- intermetallic RuNi2Cu3 (Pm, no. 6), biaxially strained by -1% in the (010) plane: HSEsol calculated band gap 0.00 eV
- intermetallic Au3Mg (I4/mmm, no. 139), +1% axial strain in the [001] direction: EAM (force field) volume 17.6 Å³ per atom; vs experimental value: unstrained Au3Mg (Cmcm): volume = 16.92 Å³/atom (diffraction)